- Rh2PtSn2 (Cmc21): r²SCAN real part of the dielectric constant at a wavelength of 633 nm 1.6, absorptive part ε2 of the complex permittivity for 633 nm light 22
- Y₃Ni₄In₇ (C2/m): r²SCAN product of resistivity and electron mean free path along the least favourable axis 36.2 ×10⁻¹⁶ Ω m²
- RhPt₆Au (P4/mmm): r²SCAN elastic constant C11 318 GPa, elastic constant C12 205 GPa, elastic constant C13 214 GPa, elastic constant C33 309 GPa, elastic constant C44 90.0 GPa, elastic constant C66 84.9 GPa
- Sn2Nb2O7 (Fd-3m): HSE theoretical lowest direct bandgap 1.80 eV, theoretical band gap with SOC 1.56 eV, theoretical smallest same-k valence-to-conduction gap with SOC 1.74 eV [measured: band gap 2.22 eV (pyrochlore, cubic, powder, UV-vis diffuse reflectance)]